compound	symmetry	functional	computed E_g [eV]	experiment
CrAl2S4	I222, #23	hybrid DFT (HSE06)	1.9	-
KInC2N4	R-3m, #166	hybrid DFT (HSE06)	3.6	-
RbScS2O8	P-3, #147	evGW0	9.3	-
AuLuBaSe3	Cmcm, #63	r2SCAN+rVV10	1.5	-
AlHTe	P213, #198	hybrid DFT (HSE06)	3.6	-
CsPO2F2	Pnma, #62	PBE0	7.8	-
KIF4	P4/mbm, #127	PBE0	5.3	-
Al3Li2O5	P-3m1, #164	hybrid DFT (HSE06)	0.0	-
Rh4Ge3Sb6Te3	R3, #146	hybrid DFT (HSE06)	0.4	-
MnSiO3	C2221, #20	r2SCAN+U	3.5	-
Rb9Ni8O17	P1	r2SCAN+U	0.7	-
YLi4Cl5	P63/mmc, #194	hybrid DFT (HSE06)	0.8	-
HfBaF6	Fm-3m, #225	hybrid DFT (HSE06)	9.1	-
orthorhombic FeEuO3	-	r2SCAN+U	0.3	FeEuO3 (Pnma): band gap = 2.5 eV (film, spectroscopic ellipsometry)
Na4Ga2SnO7	P21	r2SCANh	3.6	-
GaCrSe3	Pnma	DFT (r2SCAN)	1.4	-
Ca2SiO4	P63mc, #186	hybrid DFT (HSE06)	4.8	-
BaF2	P63/mmc, #194	hybrid DFT (HSE06)	7.9	BaF2 (cubic fluorite, Fm-3m): band gap = 11.0 eV
TlO	P4mm, #99	rev-vdW-DF2	0.3	-
MoCrNa2O4	P2/m, #10	r2SCAN+U	2.7	-
Fe2MgCe2	P4/mbm, #127	DFT (r2SCAN)	0.0	-
Li2PdBr4	I4/m	hybrid DFT (HSE06)	2.9	-
RhFe5Si2	P-4m2, #115	DFT (r2SCAN)	0.0	-
Ga3Zn2Ba3Si	P-6m2, #187	DFT (r2SCAN)	0.0	-